As measured, ZnTe (P63mc) has a band gap of 2.3 eV (nanostructure, micro-photoluminescence of single nanowires at room temperature). Within PBE0@PBE, wurtzite ZnTe is found to have a theoretical band gap of 3.2 eV.